DFT results

Cu2HgPbSe2Te2 in C2 by hybrid DFT (HSE06) -> density of states within about 0.2 eV of the Fermi energy 0.078 states/eV per atom
Mg4Rh2PtAu in R-3m, (0001) biaxial strain, ε = -0.5% by DFT (PBEsol) -> density of states within about 0.2 eV of the Fermi energy 0.174 states/eV per atom, E_strained − E_unstrained 0.697 meV atom⁻¹, mean in-plane stress σ∥ (positive = tensile) -1.406 GPa
ZrSiTe, 2D slab, uniaxial strain of +3% parallel to the shortest primitive vector by LAK -> theoretical bandgap energy 0.00 eV
Li2RhGa in F-43m, (001) biaxial strain, ε = +2.4% by DFT (r2SCAN) -> density of states within about 0.2 eV of the Fermi energy 0.321 states/eV per atom, mean Fermi speed 7.884 10⁵ m/s, mean in-plane stress σ∥ (positive = tensile) 2.427 GPa
NaC in P-6m2 by DFT (r2SCAN) -> ΔHf 2.30 eV per atom; vs observed: NaC (I41/acd): formation enthalpy 8.59 kJ/mol (at 298 K, from a table of selected values)
MnGeO3 in C2/c, no spin by DFT (PBEsol) -> theoretical bandgap energy 0.00 eV
Pb4SnSTe4 in I4/mmm by DFT (r2SCAN) -> ΔHf -0.44 eV per atom
W2S3Se in R3m, (0001) biaxial strain, ε = -2.4% by r2SCAN+D3(BJ) -> cell length a 3.124 angstrom, length of lattice vector c 76.36 angstrom, calculated density 8.382 g/cm3, mean NN distance 2.411 angstrom, shortest Se–neighbor distance in the first coordination shell 2.504 angstrom, largest Se–ligand distance in the first coordination shell 2.505 angstrom
Fe6PtGe in P4/mmm by DFT (LDA) -> density of states within about 0.2 eV of the Fermi energy 1.058 states/eV per atom, spin polarization P close to the Fermi level -8.02 %, maximum site-projected spin moment 2.171 Bohr magnetons
Ta4Mo3W in P4/mmm, same cell size and shape as Ta4Nb3W by r2SCAN-L -> density of states within about 0.2 eV of the Fermi energy 0.841 states/eV per atom
Ge2Zn2SeTe3 in P3m1, same cell size and shape as Sn2Zn2SeTe3 by hybrid DFT (HSE06) -> theoretical minimum direct energy gap 0.669 eV
Ni7GeAs2 in I4/mmm by MACE-MPA-0 (machine-learned potential) -> elastic stiffness coefficient c44 83.98 GPa, Poisson's ratio (Voigt–Reuss–Hill average) 0.362, longitudinal sound velocity vl (polycrystalline) 5.362 km s⁻¹, transverse wave speed cT in a polycrystalline solid 2.492 km s⁻¹, Debye temperature from elastic wave velocities 357.4 K
LuCr2AlO6 in R3 by hybrid DFT (HSE06) -> modulus of rigidity (Hill average) 108.7 GPa, Young's modulus E in the Hill approximation 279.2 GPa, elastic stiffness coefficient c11 374.4 GPa, elastic stiffness coefficient c12 171.4 GPa, elastic stiffness coefficient c13 138.3 GPa, elastic stiffness coefficient c33 314.3 GPa
Pb2AlNbO6 in Fm-3m by DFT (LDA) (remark: doubtful: it includes the strain energy of another functional's geometry) -> ΔHf -2.49 eV per atom
Nb2Ti3S2Se8 in P3m1, same cell size and shape as Nb2Sn3S2Se8 by hybrid DFT (HSE06) -> theoretical bandgap energy 0.00 eV
TiTa2Nb4 in C2/m by DFT (r2SCAN) -> atomic volume 17.9 Å³/atom
K6AsBi in P-6m2, (10-10) biaxial strain, ε = +1% by DFT (r2SCAN) -> E_strained − E_unstrained 0.583 meV atom⁻¹, mean in-plane stress σ∥ (positive = tensile) 0.249 GPa
C2H3P5O2 in P212121 by DFT (LDA) -> ΔHf -0.23 eV per atom
YCuC in P42/mmc by DFT (r2SCAN) -> ΔHf -0.32 eV per atom
Nb4Ta3Mo2 in P-3m1, at 2 GPa by HSEsol+SOC -> atomic volume 16.7 Å³/atom
TiSn3S7Se in R3m, +2% uniaxial strain along [0001], other dimensions held by LAK -> electron effective mass 0.63 mₑ
L21 TiCu2Al, +2.4% biaxial (111) strain at constant perpendicular cell length by hybrid DFT (HSE06) -> theoretical bandgap energy 0.00 eV
Ti3Pt2NiSi3 in Cm by DFT (r2SCAN) -> energy relative to the Imm2 ordering 1.998 meV atom⁻¹
HfSnSi2O8 in I-4m2 by DFT (PBEsol) -> ΔHf -2.76 eV per atom